Ga2In4P3Sb3 (space group C2)
functional: LDA
volume: 26.9 Å³ per atom

CdO3Zn2 (space group R3)
functional: PBE
volume: 13.8 Å³ per atom

Bi2O2Te (space group I4/mmm)
functional: SevenNet-0 (machine-learned potential)
volume: 20.8 Å³ per atom

Ga2Ni3Sn2 (space group C2/m)
functional: PBE
volume: 16.7 Å³ per atom

GeSiO4 (space group Cmmm)
functional: SevenNet-0 (machine-learned potential)
volume: 8.9 Å³ per atom

SSeW (space group P-3m1)
functional: PET-OMat-S+D3(BJ) (machine-learned potential)
volume: 18.8 Å³ per atom

PbTa3 (space group Pm-3n)
functional: r²SCAN+rVV10
volume: 19.0 Å³ per atom

ordered ZnS0.5Se0.5 (space group R3m)
functional: PET-MAD-S 1.6 (machine-learned potential)
volume: 21.1 Å³ per atom

ordered Al0.25In0.5Ga0.25P0.75As0.25 (space group P1)
functional: PET-OMat-S (machine-learned potential)
volume: 24.2 Å³ per atom

Al2Cu (space group P-3m1)
functional: PET-OMat-S (machine-learned potential)
volume: 14.7 Å³ per atom
expt.: Al2Cu (I4/mcm): volume = 14.96 Å³/atom (diffraction)

InSbSeTe2 (space group R3m)
functional: LDA
volume: 28.7 Å³ per atom

B4GaLu (space group Cmmm)
functional: r²SCAN
volume: 10.1 Å³ per atom

MgSc3 (space group Imm2)
functional: MACE-MPA-0 (machine-learned potential)
volume: 24.2 Å³ per atom

Sc3InN4 (space group Pmmm)
functional: PBEsol
volume: 11.6 Å³ per atom

W3Ru3AlSi2 (space group P-62m)
functional: PBE
volume: 14.6 Å³ per atom

Ba3SrTa2O9 (space group P-3m1)
functional: MACE-MPA-0+D3(BJ) (machine-learned potential)
volume: 15.7 Å³ per atom
expt.: Ba3SrTa2O9 (P63/mmc): volume = 16.34 Å³/atom (diffraction)

Ga2CO (space group Cm)
functional: PBE+D3(BJ)
volume: 12.6 Å³ per atom

Hf2SiGe3N8 (space group Cm)
functional: SevenNet-l3i5 (machine-learned potential)
volume: 11.2 Å³ per atom

As4TlY3Zn (space group P-43m)
functional: PET-OMat-S (machine-learned potential)
volume: 33.0 Å³ per atom

ordered Sn0.5Ge0.5S0.5Te0.5 (space group Cm)
functional: MACE-MPA-0 (machine-learned potential)
volume: 27.4 Å³ per atom

CHf2N (space group R-3m)
functional: LDA
volume: 11.5 Å³ per atom

O4TiW (space group Cmmm)
functional: PET-OMAD-S (machine-learned potential)
volume: 10.7 Å³ per atom

In2Li3 (space group R-3m)
functional: r²SCAN
volume: 18.9 Å³ per atom
expt.: volume = 19.18 Å³/atom (diffraction)

ordered Zn0.5Cd0.5Al2O4 (space group F-43m)
functional: MACE-MPA-0+D3(BJ) (machine-learned potential)
volume: 10.1 Å³ per atom